PET-OMAD-S (machine-learned potential) run on In2Ga3P4Sb (Cm, #8) finished: mean atomic volume = 23.7 Å3/atom
HSE06 run on RbBrF2 (R-3m) finished: mean atomic volume = 28.0 Å3/atom
r2SCAN run on TiFeIrGa (F-43m, #216) finished: mean atomic volume = 13.2 Å3/atom
optB86b-vdW+U run on Mg2Sb2O7 (C2/m, #12) finished: mean atomic volume = 13.8 Å3/atom
r2SCANh run on Hg2SnSiP4 (I-4) finished: mean atomic volume = 23.0 Å3/atom
LDA run on CsRbNa2Se2 (P4mm, #99) finished: mean atomic volume = 29.8 Å3/atom
SevenNet-l3i5 (machine-learned potential) run on Zn4SSeTe2 (P3m1, #156) finished: mean atomic volume = 25.8 Å3/atom
PET-OMAD-S (machine-learned potential) run on Pt6CdAg3 (Pm, #6), (010) in-plane biaxial strain of +0.75% finished: mean atomic volume = 15.8 Å3/atom
PBEsol run on CuGaAl (P4/nmm) finished: mean atomic volume = 15.6 Å3/atom
r2SCAN run on CuMg2AlS4 (I-42m, #121) finished: mean atomic volume = 20.5 Å3/atom
HSE12s+SOC run on ZrTa2C (P6_3/mmc, #194) finished: mean atomic volume = 16.1 Å3/atom
PBEsol run on Pb2MgSnSe4 (P2/m), +0.75% uniaxial strain along [010] finished: mean atomic volume = 26.0 Å3/atom
PBEsol run on Zr6PtBi2 (P-62m, #189) finished: mean atomic volume = 22.1 Å3/atom
PET-OMAD-S+D3(BJ) (machine-learned potential) run on Sc2InYN4 (P4mm, #99) finished: mean atomic volume = 12.1 Å3/atom
PBEsol run on FrLuSe2 (R-3m, #166), (10-10) in-plane biaxial strain of -0.8% finished: mean atomic volume = 30.4 Å3/atom
r2SCAN run on cubic inverse perovskite Ca3GeO finished: mean atomic volume = 20.8 Å3/atom; vs observed: volume = 21.14 Å³/atom (diffraction)
PBEsol+D3(BJ) run on thortveitite-type Lu2Si2O7, (100) in-plane biaxial strain of +1.5% finished: mean atomic volume = 12.5 Å3/atom; vs observed: unstrained Lu2Si2O7 (C2/m): volume = 12.51 Å³/atom (293 K, diffraction)
PET-MAD-S 1.6 (machine-learned potential) run on ScCu3AuSn (R3m) finished: mean atomic volume = 15.9 Å3/atom
MACE-MPA-0 (machine-learned potential) run on BeHg2Zn2Se5 (I-4m2, #119) finished: mean atomic volume = 24.9 Å3/atom
HSE06+D3 run on Na2ZrCl6 (R-3, #148) finished: mean atomic volume = 26.6 Å3/atom
PBEsol run on InSi2 (R-3m, #166) finished: mean atomic volume = 20.7 Å3/atom
r2SCAN run on tetragonal double perovskite Sr2CdWO6, pressurized to 6 GPa finished: mean atomic volume = 13.1 Å3/atom
revTPSS run on Cd2Be2S3Se (Amm2, #38), pressurized to 7.5 GPa finished: mean atomic volume = 18.4 Å3/atom
r2SCAN+SOC run on B19 MoPt, (010) in-plane biaxial strain of -0.8% finished: mean atomic volume = 14.9 Å3/atom
PBEsol run on Y2Ga2AlN5 (R3m, #160) finished: mean atomic volume = 13.7 Å3/atom
HSE06 run on ZrGeO4 (I4_1md, #109) finished: mean atomic volume = 11.1 Å3/atom; vs observed: ZrGeO4 (I41/a): volume = 10.41 Å³/atom (diffraction)
PBEsol run on FePtNi10 (C2/m, #12), -0.8% strain applied along the [010] axis finished: mean atomic volume = 10.9 Å3/atom
r2SCAN run on BaAg2TiF8 (P2/m, #10) finished: mean atomic volume = 15.7 Å3/atom
r2SCAN run on CaCdGa3 (F222) finished: mean atomic volume = 20.9 Å3/atom
SOGGA11 run on CdAgCu (I4mm) finished: mean atomic volume = 17.6 Å3/atom
PET-MAD-S 1.6+D3(BJ) (machine-learned potential) run on SiF4 (I-43m), at 4 GPa finished: mean atomic volume = 12.3 Å3/atom; vs observed: SiF4 (I-43m) at ambient pressure: volume = 15.83 Å³/atom (diffraction)
BLYP run on Pb3Ge4S3Se4 (R3m, #160) finished: mean atomic volume = 28.0 Å3/atom